First-principles data

[TM] ScMn2Ga5 (space group I4/mmm), spins alternating (101) planes: net magnetic moment μ = 0.00 Bohr magnetons per atom
[hybrid DFT (HSE06)] cubic Fe1 N2 Ti7 (space group Fm-3m) (remark: not the ground state): net magnetic moment μ = 0.29 Bohr magnetons per atom
[DFT (r2SCAN)] monoclinic C5 Si3 Ta1 V1 (space group Cm): net magnetic moment μ = 0.07 Bohr magnetons per atom
[DFT (PBEsol)] orthorhombic Co1 Pd3 (space group Pmmn), spins up-down-up-down: net magnetic moment μ = 0.00 Bohr magnetons per atom [experiment: Co1 Pd3 (alloy, Fm-3m): saturation moment per atom 0.85 μB (magnetic induction)]